Simulation summary

Experimentally, MnSe (P63mc) has a volume of 24.70 Å³/atom (diffraction). PBE+U gives MnSe (I$\bar{4}$m2) an average volume per atom of 27 Å³ per atom.

r2SCAN predicts that Ga2BP3 (Imm2) (at 20 GPa) has a longest B bond length in the first coordination shell of 1.985 Å and a ΔV/V$_{0}$ of -13.19 %.

r2SCAN+D3(BJ) predicts that TaMo$_{3}$S$_{8}$ (P$\bar{6}$m2) has a calculated bandgap energy of 0.0 eV.

PBE predicts that Hf$_{2}$ZrTiO$_{8}$ (C2/m) has an average volume per atom of 12 Å³ per atom.